Compound; Space group; System; Functional; Remark; Resistivity ρ at 300 K [micro-ohm cm]; experiment
metallic lithium; Im-3m; 1 GPa; PBEsol; -; 12; Li (Im-3m) at ambient pressure: resistivity = 8.55 μΩ cm (DC)
Ge1 Mo1 Si1; P4/nmm; -; PBEsol; doubtful; 18; -
fluorite-type scandium(II) hydride; -; -; PBEsol; -; 11; -
Ti2RuMo; P4/mmm; -; PBEsol; -; 10; -
fcc metallic silver; -; 3 GPa; PBEsol; -; 2; Ag (Fm-3m) at ambient pressure: resistivity = 1.6 μΩ cm (300 K)
rock-salt HfN; Fm-3m; at 20 GPa; r2SCAN; -; 11; HfN (cubic, Fm-3m) at ambient pressure: resistivity = 33 μΩ cm (298 K)
Ga1 La1 Ru1; P4/nmm; -; PBEsol; -; 53; -
hexagonal rhenium diboride; P63/mmc; 4 GPa; PBEsol; -; 6; -
Hf1 Ru1; Pm-3m; using the TiRu cell parameters; r2SCAN; -; 3; -
lanthanum hexaboride; Pm-3m; -; r2SCAN; -; 7; resistivity = 15 μΩ cm (300 K)
Ti1 W2; P-3m1; -; r2SCAN; -; 16; -
rock-salt LaS; Fm-3m; +1% biaxial strain in the (001) plane; r2SCAN; -; 19; unstrained LaS (Fm-3m): resistivity = 25 μΩ cm (295 K)
Ag1 Au2 In1; P3m1; -; PBEsol; -; 9; -
WC-type niobium(III) nitride; -; 4.5 GPa; PBEsol; doubtful; 29; NbN (fcc, Fm-3m) at ambient pressure: resistivity = 78 μΩ cm
B1 zirconium(IV) carbide; -; +3% equibiaxial strain in (001); PBEsol; -; 21; unstrained ZrC (cubic, Fm-3m): resistivity = 63 μΩ cm
MoP; P-6m2; -1.5% uniaxial strain along [11-20], other dimensions held; PBEsol; -; 10; -